DFT results

PBE+D3(BJ) predicts that MoSSe in Cm (pressure: 1.5 GPa) has a volume of 18.0 Å³/atom.
DFT-PBEsol gives wurtzite CdTe in P63mc a density of 5.797 g/cm³, a mean distance to the nearest neighbour of 2.815 Å, a lattice constant a of 4.592 Å, a lattice constant c of 7.531 Å and a mean distance from the Cd site to its 4 nearest neighbours of 2.816 Å. As measured, it has a density of 5.9 g/cm³ (wurtzite, 300 K) and a = 4.57, c = 7.47 Å.